Calculated properties

Within r2SCAN+D3(BJ), S in P3₁21, #152 is found to have a volume of 24.6 Å³/atom. Experimentally, S (Fddd) has a volume of 26.15 Å³/atom (293 K, diffraction).
Within r2SCAN, Mn₂Fe₃Pt₃ in Pmm2, #25 (remark: doubtful: it includes the strain energy of another functional's geometry) is found to have an energy of formation of -0.08 eV/atom.
Within r2SCAN, HfZr₃O₈ in P-4m2, #115 (ε_[110] = +2.4%, uniaxial) is found to have a mean electron mass of 0.86 m_e.
KLaTi₂O₆ in I-42m, #121 was studied in GW (G0W0@PBEsol), where its calculated band gap equals 3.50 eV.
Sc₂AlN₃ in P-3m1, #164 was studied in r2SCAN, where its elastic Debye temperature equals 924.8 K.
CaSrTi₂O₆ in Fm-3m, #225 was studied in LDA, where its Poisson's ratio (Hill average) equals 0.250, its longitudinal speed of sound in a polycrystal equals 8.810 km/s, its transverse speed of sound in a polycrystal equals 5.085 km/s and its elastic Debye temperature equals 749.2 K.
Within PBEsol, TaNbCN in P6₃mc, #186 (under biaxial strain of +0.8% in the (0001) plane) is found to have a strain normal to the (0001) plane of -0.530 %.
Within PBE, Mg₂Cd₂SeTe₃ in Amm2, #38 is found to have a lattice constant a of 4.567 Å, a lattice constant b of 9.144 Å, a lattice constant c of 12.85 Å, a density of 4.550 g/cm³, a mean distance to the nearest neighbour of 2.738 Å and a shortest distance from Cd to its first shell of neighbours of 2.728 Å.
Pb5STe4 in I4/mmm (at 1.5 GPa) was studied in HSEsol, where its calculated band gap equals 0.71 eV.
Within PBEsol, Pb₂ZrGeN₄ in Cm, #8 (at a pressure of 10 GPa) is found to have a volume of 14.7 Å³/atom.
RbAgCl₂ in P-3m1, #164 was studied in PBE+D3(BJ), where its mean electron mass equals 0.36 m_e.
InAuSb2 in P3m1 was studied in PBEsol, where its density equals 7.463 g/cm³, its mean distance to the nearest neighbour equals 2.694 Å, its lattice constant a equals 4.280 Å, its lattice constant c equals 7.789 Å and its mean distance from the Au site to its 4 nearest neighbours equals 2.668 Å.
Mg₃Hg₃Se₅S in Cm, #8 (under biaxial strain of +0.5% in the (001) plane) was studied in PBE, where its lattice constant a equals 7.517 Å, its lattice constant b equals 13.03 Å, its lattice constant c equals 7.372 Å, its density equals 5.389 g/cm³, its mean distance to the nearest neighbour equals 2.583 Å and its shortest distance from Mg to its first shell of neighbours equals 2.478 Å.
Within LDA, Hf2Ti3CN4 in C2/m (+1% biaxial strain in the (100) plane) is found to have a volume of 10.3 Å³/atom.
Within GFN1-xTB (tight binding), WPtS₄ in P-6m2, #187 (under biaxial strain of +1% in the (0001) plane) is found to have a volume of 16.9 Å³/atom.
Within r2SCAN, Mg₂ZnO₃ in P-3m1, #164 (ε = +1.6% along [0001], all other strain components zero) is found to have a calculated smallest direct gap of 3.825 eV.